Computed values

optB88-vdW run on GaP [#42] finished: atomic volume = 24.8 Å^3/atom [measured: GaP (F-43m): volume = 20.24 Å³/atom (diffraction)]
MACE-MPA-0 (machine-learned potential) run on PbZnSeTe [#160] finished: atomic volume = 30.7 Å^3/atom